rhombohedral As2S2Se in R3m, under biaxial strain of +0.5% in the (0001) plane; HLE17; CBM effective mass: 0.22 m₀
tetragonal intermetallic CoCuAl2 in I4/mmm; AM05; density of electronic states g(E) within roughly 0.2 eV on either side of the Fermi level: 0.481 states/eV per atom
Ti3C2Si in P63/mmc, +1.5% shear strain between [11-20] and [0001]; TASK; density of electronic states g(E) within roughly 0.4 eV on either side of the Fermi level: 0.289 states/eV per atom
monoclinic niobium nickel antimonide (Nb2NiSb) in P2_1/m; PET-OMat-S (machine-learned potential); heat of formation: -0.15 eV atom⁻¹
tetragonal intermetallic Ti8NiCu3 in P4/mmm; DFT (r2SCAN); theoretical density: 5.824 g/cm3; mean NN distance: 2.666 Å; cell parameter a: 2.941 Å; unit-cell edge length c: 20.84 Å; mean Cu-site bond distance (CN = 12): 2.773 Å
monoclinic ordered Hf0.75Zr0.25O2 in Cc; HSE06+BSE; refractive index at λ = 589 nm from the Bethe–Salpeter equation: 2.355
tetragonal zinc silicide (Zn8Si) in I4/mmm; DFT-PBEsol; V/N: 14.4 Å³/atom
Ga4TeSeS2 in P1; rev-vdW-DF2; heat of formation: -0.56 eV atom⁻¹
monoclinic ordered Mg0.5Zn0.5Te in Pm; DFT-PBEsol; V/N: 30.6 Å³/atom
Ba2Mg4CoPt in Pm; DFT (r2SCAN); theoretical density: 4.755 g/cm3; mean NN distance: 2.887 Å; cell parameter a: 8.861 Å; b: 8.386 Å; unit-cell edge length c: 8.880 Å; conventional-cell β: 96.38 degrees
Ga4P3F3 in Cm; WC; V/N: 17.2 Å³/atom
hexagonal calcium silver arsenide (CaAgAs) in P-62m; SevenNet-l3i5 (machine-learned potential); V/N: 21.9 Å³/atom; vs experiment: volume 21.32 Å³/atom (diffraction)
cubic calcium scandium oxide (Ca6Sc2O) in Fm-3m; DFT-PBEsol; density of electronic states g(E) within roughly 0.2 eV on either side of the Fermi level: 1.860 states/eV per atom
Ag3TlHfS4 in P-43m; BEEF-vdW; lowest q = 0 optical phonon frequency ν_opt (minus sign if imaginary): 27.79 cm-1
Ru4Co2MnNi in Amm2; DFT-PBEsol; lowest q = 0 optical phonon frequency ν_opt (minus sign if imaginary): 107.4 cm-1
trigonal Al5As4InSb2 in P3m1; PET-OMat-S+D3(BJ) (machine-learned potential); elastic stiffness coefficient c44: 26.95 GPa; Poisson's ratio (Voigt–Reuss–Hill average): 0.284; estimated Vickers hardness (empirical correlation): 4.668 GPa; longitudinal sound speed in the polycrystalline material: 4.901 km/s; transverse sound velocity v_t of the polycrystalline aggregate: 2.692 km/s; Debye temperature derived from elastic moduli: 302.7 K